At the r2SCAN level, InF3 (R-3c) (remark: doubtful: the pseudopotential, basis or grid may have caused an error) shows an atomic volume of 14.6 Å^3/atom. When InF3 (R-3c) is measured, the volume is 15.19 Å³/atom (diffraction).

According to SevenNet-0 (machine-learned potential), La4Ni8CuAgSb6 (I-42m) has an atomic volume of 19.6 Å^3/atom.

At the r2SCAN level, AgInS2 (R-3m) (at 8 GPa) shows an atomic volume of 18.3 Å^3/atom. Experimentally, AgInS2 (R-3m) at ambient pressure has a volume of 19.76 Å³/atom (diffraction).

According to r2SCAN, Cu12Ga3Ge (Fmm2) (+1% biaxial strain in the (100) plane) has an atomic volume of 12.4 Å^3/atom.

At the LDA level, ScCo2Sn (P4/mmm) (P4/mmm-ordered, unlike-pair fraction 67%) (remark: doubtful) shows an atomic volume of 13.9 Å^3/atom. In experiments on ScCo2Sn (Fm-3m), the volume is 14.81 Å³/atom (diffraction).

According to PET-MAD-S 1.6 (machine-learned potential), SbGa3Se4Te2 (Cm) (under uniaxial strain of +0.8% in the [100] direction) has an atomic volume of 29.9 Å^3/atom.

According to r2SCAN, Zr4TiCrN6 (C2/m) has an atomic volume of 11.5 Å^3/atom.

According to PBEsol, Ca2Fe2N3 (C2/m) has an atomic volume of 12.0 Å^3/atom.

At the PBEsol level, zinc blende GaN (F-43m) (under uniaxial strain of +0.8% in the [110] direction) shows an atomic volume of 11.4 Å^3/atom. When unstrained GaN (P63mc) is measured, the volume is 11.52 Å³/atom (diffraction).

At the PBEsol level, Au5InF8 (C2/m) (remark: doubtful: it relaxed to a cell whose proportions differ from the given one's by over 8%) shows an atomic volume of 18.1 Å^3/atom.

At the PET-OMat-S (machine-learned potential) level, Zr4In2AlGa (Cmmm) (+1% (001) biaxial strain) shows an atomic volume of 20.9 Å^3/atom.

According to PBEsol, Sc6PtAl2 (P-62m) has an atomic volume of 20.9 Å^3/atom.

According to OFR2, HfGeO4 (I-4m2) has an atomic volume of 12.2 Å^3/atom. As measured, HfGeO4 (I41/a) has a volume of 10.34 Å³/atom (diffraction).

At the PBEsol level, Ti4PAsSb2 (P2/m) shows an atomic volume of 18.3 Å^3/atom.

At the r2SCAN level, MgPd4Ag4 (I4/mmm) shows an atomic volume of 16.1 Å^3/atom.

According to SevenNet-l3i5 (machine-learned potential), YGaSnSi (P4/mmm) has an atomic volume of 21.6 Å^3/atom.